Simulation summary

GdOH [R-3m] by RS-DDH => calculated energy band gap 3.97 eV
Ni2VTe6 [C2/m], P = 1.5 GPa by PBEsol+DMFT => maximum long-time d-shell magnetic moment in the paramagnetic phase 1.982 Bohr magnetons, largest instantaneous d-shell magnetic moment 2.524 Bohr magnetons
B2Al4P3Sb3 [P-4m2] by PET-MAD-S 1.6+D3(BJ) (machine-learned potential) => Voigt–Reuss–Hill shear modulus 43.83 GPa, E_VRH 110.7 GPa, elastic modulus C11 125.4 GPa, elastic modulus C12 38.88 GPa, elastic modulus C13 57.05 GPa, elastic modulus C33 149.9 GPa
Hg4Cd2Se3Te3 [P3m1] by r2SCAN => lowest ω_opt(Γ) (< 0 if imaginary) 14.96 cm⁻¹
FePt2Zn [P4/mmm] by SOGGA => mean atomic volume 13.6 Å³ per atom
TiRuAl2 [F-43m], +2.25% biaxial strain in the (111) plane, other dimensions held by r2SCAN => calculated direct gap Eg,dir 0.518 eV
Al6N4PAs [P3m1] by PBEsol => lowest ω_opt(Γ) (< 0 if imaginary) 32.91 cm⁻¹
ZnPd3O6 [Cmmm], under uniaxial strain of -1.5% in the [010] direction, other dimensions fixed by HSE06 => calculated energy band gap 1.19 eV
N3Cl [Cmc2_1], P = 4 GPa by r2SCAN+D3(BJ) => electron effective mass m* 1.13 m0
Be3Hg2Se3Te2 [Cm], under uniaxial strain of -2% in the [010] direction by r2SCAN => mean atomic volume 23.5 Å³ per atom
BaLaC [P4/nmm] by MACE-MPA-0 (machine-learned potential) => lowest ω_opt(Γ) (< 0 if imaginary) 48.59 cm⁻¹
La2NiVO6 [R-3] by PBEsol+SOC => total magnetic moment per atom 0.10 μB per atom
rhombohedral BiAlO3 [R3c] by r2SCAN => length of lattice vector a 5.369 Å, c-axis length 13.32 Å, calculated density 8.504 g/cm^3, average nearest-neighbour interatomic distance 1.961 Å; vs experimental value: a = 5.375, c = 13.393 Å (trigonal), density = 8.201 g/cm³ (perovskite, from unit-cell volume)
Ni2TaHg [P4/mmm] by r2SCAN => density of states within about 0.2 eV of the Fermi energy 0.397 states/eV per atom, Fermi-surface average of vF 4.515 10⁵ m/s
ordered Ta1.5Nb0.5Mo [I4/mmm], +0.5% equibiaxial strain in (001) by r2SCAN => length of lattice vector a 4.611 Å, c-axis length 19.41 Å, calculated density 13.32 g/cm^3, average nearest-neighbour interatomic distance 2.805 Å, distance from niobium to the closest atom in its first coordination shell 2.823 Å, longest Nb bond length in the first coordination shell 2.830 Å
Co4Si [I4/m], ferromagnetic configuration by PBEsol => calculated energy band gap 0.00 eV
Sn2HfS2Se4 [Cm], under uniaxial strain of +0.8% in the [010] direction by rev-vdW-DF2 => calculated direct gap Eg,dir 0.545 eV
ReNb2Te6 [C2/m] by LDA => density of states within about 0.2 eV of the Fermi energy 0.398 states/eV per atom
Hg2SO4 [P2/c], -1.6% uniaxial strain along [010] by rev-vdW-DF2 => mean atomic volume 16.9 Å³ per atom; vs experimental value: unstrained Hg2SO4 (P2/c): volume = 16.59 Å³/atom (295 K, diffraction)
HfBaS4 [C2/c] by SevenNet-l3i5 (machine-learned potential) => heat of formation -1.41 eV atom⁻¹
Sn3GeSi8 [Cm], under uniaxial strain of -2.25% in the [001] direction by GFN1-xTB (tight binding) => mean atomic volume 25.9 Å³ per atom
AlPtCoRu [F-43m] by WC => density of states within about 0.2 eV of the Fermi energy 0.969 states/eV per atom, Fermi-surface average of vF 1.760 10⁵ m/s, spin polarization P close to the Fermi level 16.13 %, highest spin moment of any atom 1.196 Bohr magnetons
Ir5Au [P4/mmm] by optPBE-vdW => density of states within about 0.2 eV of the Fermi energy 1.020 states/eV per atom, Voigt–Reuss–Hill shear modulus 127.6 GPa, E_VRH 331.5 GPa, elastic modulus C11 513.8 GPa, elastic modulus C12 153.7 GPa, elastic modulus C13 193.9 GPa
WO3 [Pbcn], -3% biaxial strain in the (001) plane by HSEsol (remark: doubtful) => hole effective mass (harmonic mean over directions) 1.660 m0
RuNb5 [P4/mmm], -2% equibiaxial strain in (001) by MACE-MPA-0 (machine-learned potential) => strain energy 16.86 meV/atom, mean in-plane stress (negative in compression) -7.857 GPa
TiMgN2 [I-42d] by PBEsol (remark: doubtful) => hole effective mass (harmonic mean over directions) 2.116 m0
ZrGe [P6_3/mmc], from an initial WZ structure by r2SCAN => mean atomic volume 25.3 Å³ per atom
Ta2Cd [Fmmm] by PBEsol => density of states within about 0.2 eV of the Fermi energy 0.717 states/eV per atom, Fermi-surface average of vF 4.454 10⁵ m/s, Voigt–Reuss–Hill shear modulus 64.51 GPa, E_VRH 170.4 GPa, ν_VRH 0.321, polycrystalline longitudinal elastic wave velocity vl 4.128 km/s
CdZnO2 [P3m1], +1% uniaxial strain along [1-100] by PBEsol+D3 => strain energy 0.310 meV/atom, σ (uniaxial, tension positive) 0.709 GPa
Al3Mo3NbTi [Pmm2], applied [100]–[001] shear of +3% by PBEsol => calculated energy band gap 0.00 eV
BaSe2O [P-42_1m] by PBEsol => mean atomic volume 24.6 Å³ per atom
YSbS [Pmmn], in the YAsS lattice by r2SCAN => density of states within about 0.4 eV of the Fermi energy 0.073 states/eV per atom